First-principles data

Within r2SCAN, NbO2 (I41/amd) (-0.5% uniaxial strain along [110]) is found to have an atomic volume of 11.8 Å^3/atom. In experiments on unstrained NbO2 (I41/a), the volume is 11.72 Å³/atom (diffraction).